DFT results

Compound  Space group  System  Functional  Computed direct gap E$_{g}$,dir [eV]  experiment
tetragonal K$_{2}$ZnH$_{2}$Br$_{2}$  #123  -  rSCAN  3.253  -
orthorhombic AsTaF$_{8}$  #65  -  DFT-PBE  2.826  -
orthorhombic BC$_{2}$N  #17  +1% strain applied along the [001] axis  DFT-PBEsol  2.089  -
Li4ZrTiSi2O10  P4mm  +2.4% biaxial strain in the (001) plane, other dimensions held  hybrid DFT (HSE06)  5.272  -
Zn3SSeTe  P3m1  -  B3LYP  1.565  -
hexagonal Li$_{6}$PBi  #187  biaxially strained by -0.75% in the (0001) plane  SCAN  1.549  -
rhombohedral Ga$_{2}$NBr  #160  under an applied pressure of 1 GPa  DFT-PBEsol  1.653  -
stannite-type Cu$_{2}$ZnSnSe$_{4}$  -  -  HSE03  0.433  Cu2ZnSnSe4 (I-4): band gap = 1.04 eV
Sc2LuAlO6  R3  -  DFT (LDA)  4.403  -
SiO2  Ama2  +2% biaxial strain in the (100) plane, other dimensions held  DFT (LDA)  6.405  unstrained SiO2 (P42/mnm): optical gap = 8.75 eV (single crystal, 290 K, optical absorption threshold)
hexagonal ordered AlSe$_{0.5}$S$_{0.5}$  #187  -  HSE06@PBE  3.079  -
BaSnZrTiO6  F-43m  -  PBE+U  2.648  -
ilmenite ZnSnO$_{3}$  -  -  DFT (r2SCAN)  2.182  band gap = 3.7 eV (powder, optical absorption)
cubic SrTiO$_{3}$  #221  under an applied pressure of 20 GPa  DFT (r2SCAN)  2.915  SrTiO3 (cubic perovskite, Pm-3m) at ambient pressure: smallest direct gap = 3.77 eV (single crystal, 300 K, spectroscopic ellipsometry)
trigonal Al$_{2}$BN$_{3}$  #156  under an applied pressure of 8 GPa  HSE06@PBE  6.267  -
GeSb$_{2}$Se$_{4}$  -  isolated sheet, in-plane strain: -2%, biaxial  DFT (LDA)  0.487  -